DFT results

formula; symmetry; system; expt.; method; result
Ba5BiPO2; Cm, monoclinic; -; -; HSEsol; "computed smallest direct gap 1.697 eV; median energy of the optical transitions 3.833 eV"
Sn2CdTe3; C2/c, monoclinic; -; -; BEEF-vdW; volume 33 Å³ per atom
Mg2Sc2Au; I4/mmm, tetragonal; -; -; DFT-LDA; "density of states within about 0.2 eV of the Fermi level 1.003 states/eV per atom; shear modulus (Hill average) 35.56 GPa; Young's modulus (Hill average) 91.27 GPa; elastic constant C11 108.3 GPa; elastic constant C12 53.78 GPa; elastic constant C13 58.79 GPa"
Na2LiWO3Cl3; R3, rhombohedral; -; -; DFT (PBEsol); computed smallest direct gap 3.385 eV
C14H8Hg2I4S6; P-1, triclinic; (001)-plane biaxial strain: +2.25%, cell clamped out of plane; -; PBEsol+D3(BJ); computed smallest direct gap 1.998 eV
C6H13ClN2; Cmc21; at 1 GPa; C6H13ClN2 (Cmc21) at ambient pressure: volume = 8.63 Å³/atom (295 K, diffraction); rVV10; volume 8 Å³ per atom
Y3Sc3Al2N8; R3m, rhombohedral; -; -; PET-OMAD-S (machine-learned potential); "elastic constant C44 120.3 GPa; Poisson's ratio (Hill average) 0.239; longitudinal speed of sound in a polycrystal 8.316 km/s; transverse speed of sound in a polycrystal 4.869 km/s; elastic Debye temperature 710.4 K"
Ru4Ni5; I4/mmm, tetragonal; lattice fixed to that of Ru4Ir5; -; r2SCAN meta-GGA; "density of states within about 0.2 eV of the Fermi level 1.242 states/eV per atom; spin polarisation near the Fermi level -9.55 %; shear modulus (Hill average) 68.00 GPa; Young's modulus (Hill average) 160.7 GPa; elastic constant C11 187.1 GPa; elastic constant C12 41.81 GPa"